First-principles data

Q: What does LDA give for tetragonal ZrTaAl<sub>2</sub> (space group P4/mmm, tetragonal)?
A: The formation energy is -0.3 eV per atom.

Q: What does PBEsol give for GeO2 (space group I41/amd)?
A: The density is 5.503 g/cm³, the mean distance to the nearest neighbour is 1.876 Å, the lattice constant a is 3.727 Å, the lattice constant c is 9.091 Å and the shortest distance from Ge to another atom is 1.876 Å.
As measured, GeO2 (rutile structure, P42/mnm) has a density of 6.279 g/cm³ (298 K).

Q: What does PBEsol give for dolomite-type SrB<sub>2</sub>SnO<sub>6</sub>?
A: The density is 4.512 g/cm³, the mean distance to the nearest neighbour is 1.565 Å, the lattice constant a is 4.956 Å, the lattice constant c is 16.81 Å and the mean distance from the Sr site to its 6 nearest neighbours is 2.521 Å.
When it is measured, a = 4.941, c = 16.768 Å (diffraction).

Task: estimate the PBEsol result for cubic ordered Zr<sub>0.75</sub>Ti<sub>0.25</sub>N (space group Pm-3m, cubic) (remark: doubtful).
Answer: formation energy -1.9 eV per atom